First-principles data

When triclinic Cs$_{2}$Pb$_{2}$Si$_{4}$O$_{11}$ (space group P1) is calculated with r²SCAN, the E$_{form}$ is -2.52 eV atom⁻¹. We ran r²SCAN+rVV10 on monoclinic AgCuHgI$_{2}$Br$_{2}$ (space group C2) and found that its E$_{form}$ is -0.34 eV atom⁻¹. We ran r²SCAN+rVV10 on TeOBr2 (space group C2/m) and found that its E$_{form}$ is -0.65 eV atom⁻¹. We ran r²SCAN on rhombohedral AuSiSb (space group R3m) and found that its E$_{form}$ is 0.10 eV atom⁻¹. When tetragonal Ba$_{2}$AgO$_{2}$Cl$_{2}$ (space group I4/mmm) is calculated with r²SCAN, the E$_{form}$ is -2.24 eV atom⁻¹. We ran r²SCAN+rVV10 on orthorhombic LiY(CN$_{2}$)$_{2}$ (space group Pbcn) and found that its E$_{form}$ is -0.90 eV atom⁻¹. When CaC (space group C2/m) is calculated with r²SCAN, the E$_{form}$ is -0.12 eV atom⁻¹. When trigonal SrMg$_{2}$Bi$_{2}$ (space group P$\bar{3}$m1) is calculated with r²SCAN+rVV10, the E$_{form}$ is -0.75 eV atom⁻¹. We ran r²SCAN on hexagonal HfZr$_{5}$ (space group P$\bar{6}$2m) and found that its E$_{form}$ is 0.01 eV atom⁻¹. We ran r²SCAN on cubic TmHg$_{4}$Tl$_{3}$ (space group Im$\bar{3}$m) and found that its E$_{form}$ is -0.12 eV atom⁻¹. When tetragonal SrS$_{3}$ (space group P$\bar{4}$2$_{1}$m) is calculated with HSE06+D3, the E$_{form}$ is -1.26 eV atom⁻¹. We ran r²SCAN+rVV10 on monoclinic HgZn$_{2}$S$_{3}$ (space group Cc) and found that its E$_{form}$ is -0.71 eV atom⁻¹. We ran GGA-PBE on hexagonal CaLuPd (space group P$\bar{6}$2m) and found that its E$_{form}$ is -0.54 eV atom⁻¹. We ran GGA-PBEsol on inverse perovskite LiSrH3 (space group Pm-3m) and found that its E$_{form}$ is -0.57 eV atom⁻¹. When Hf4N5 (space group I4/m) is calculated with GGA-PBE, the E$_{form}$ is -1.59 eV atom⁻¹. When PbSb (space group Pm-3m) is calculated with r²SCAN, the E$_{form}$ is 0.15 eV atom⁻¹. When cubic LiNiAl$_{2}$ (space group Fm$\bar{3}$m) is calculated with r²SCAN, the E$_{form}$ is -0.48 eV atom⁻¹. When SrNb2O6 (space group P-31m) is calculated with r²SCAN, the E$_{form}$ is -3.10 eV atom⁻¹. We ran GGA-PBEsol on ScCuAs2 (space group P4/nmm) and found that its E$_{form}$ is -0.76 eV atom⁻¹. When rhombohedral LiBaCl$_{3}$ (space group R$\bar{3}$c) is calculated with r²SCAN, the E$_{form}$ is -2.56 eV atom⁻¹. We ran r²SCAN on trigonal PbSnTa$_{2}$S$_{4}$ (space group P$\bar{3}$m1) and found that its E$_{form}$ is -0.98 eV atom⁻¹. When PbSnGe2Te4 (space group R3m) is calculated with r²SCAN+rVV10, the E$_{form}$ is -0.19 eV atom⁻¹. When hexagonal Re$_{3}$Al (space group P6$_{3}$/mmc) is calculated with r²SCAN, the E$_{form}$ is -0.02 eV atom⁻¹. When hexagonal ZrMoC$_{2}$ (space group P6$_{3}$/mmc) (no spin) is calculated with r²SCAN, the E$_{form}$ is -0.59 eV atom⁻¹. We ran r²SCAN on orthorhombic YRuSi (space group Pnma) and found that its E$_{form}$ is -0.87 eV atom⁻¹. When ThCr2Si2-type SrCo$_{2}$Si$_{2}$ (space group I4/mmm) is calculated with r²SCAN, the E$_{form}$ is -0.46 eV atom⁻¹. In the lab, Li3AlF6 (C2/c) shows a formation enthalpy of -3384 kJ/mol (298 K, NIST-JANAF thermochemical tables). When monoclinic Li$_{3}$AlF$_{6}$ (space group C2) is calculated with r²SCAN, the E$_{form}$ is -3.44 eV atom⁻¹. When monoclinic Cs$_{2}$PoSe$_{3}$ (space group Cm) is calculated with r²SCAN+rVV10, the E$_{form}$ is -0.83 eV atom⁻¹. We ran rev-vdW-DF2 on cubic TlCdF$_{3}$ (space group Pm$\bar{3}$m) and found that its E$_{form}$ is -2.09 eV atom⁻¹. We ran r²SCAN on Nd6Ti8O25 (space group Cmc21) and found that its E$_{form}$ is -3.51 eV atom⁻¹. We ran r²SCAN+rVV10 on LiBiTe2 (space group P3m1) and found that its E$_{form}$ is -0.58 eV atom⁻¹. When monoclinic CaZnSb$_{2}$ (space group P2$_{1}$/m) is calculated with r²SCAN+rVV10, the E$_{form}$ is -0.62 eV atom⁻¹.